First-principles data

Calculations on InSnF7 (P21) with r2SCAN+rVV10 yield an average volume per atom of 13.1 A^3/atom.

Calculations on BaNiGa (Pnma) with r²SCAN yield an average volume per atom of 25.8 A^3/atom.

With r2SCAN+rVV10, we obtain for Hf3Rh4HgCd (I4mm) an average volume per atom of 17.4 A^3/atom.

Calculations on BaSm2PdO5 (P4/mbm) with r²SCAN yield an average volume per atom of 14.6 A^3/atom. Experiment gives it a volume of 14.52 Å³/atom (diffraction).